Simulation summary

Compound & Space group & Case & Method & Remark & Cell volume per atom [Å³/atom] & observed \\
\hline
monoclinic B2 N3 Sb1 & C2/m, #12 & - & PBEsol & doubtful & 13 & - \\
HfTiN2 & P4/mmm & at 5 GPa & PBEsol & - & 10 & - \\
tetragonal Nb1 O6 Ru1 Sr2 & P4/mmm, #123 & uniaxial strain ∥ [001]: +1% & PBEsol & - & 12 & - \\
PtLi & Pm-3m & - & PET-OMat-S (machine-learned potential) & - & 13 & PtLi (P-6m2): volume 13.62 Å³/atom (diffraction) \\